First-principles data

- Ta4AlC3 MAX phase(0001) surface, terminated by Al over Ta: r2SCAN meta-GGA work function 4.37 eV
- Ru3Al2Si3 (space group P-1), Ti on Al's site, site 2i at 0.42 0.67 0.06, in the growth that favours it most: r2SCAN with HSE06 band edges (remark: further charges may be stable) defect formation enthalpy with the Fermi energy at midgap 1.20 eV
- scandium molybdenum oxide (Sc6MoO12) (space group R-3, no. 148), scandium-site vacancy (VSc): r2SCAN with HSE06 band edges ε(3+/2+) − Ev 0.79 eV, Ec − ε(3+/2+) 3.01 eV, ε(2+/+) − Ev 1.37 eV, Ec − ε(2+/+) 2.43 eV, ε(+/0) − Ev 1.48 eV, Ec − ε(+/0) 2.32 eV
- tetragonal SrTiO3(100) surface (space group I4/mcm, no. 140), terminated by O over SrTiO, from the bulk band edges: r2SCAN meta-GGA ionization potential 6.40 eV [observed: SrTiO3 (cubic perovskite, Pm-3m): ionisation energy 7.5 eV ((001) face, photoelectron spectroscopy)]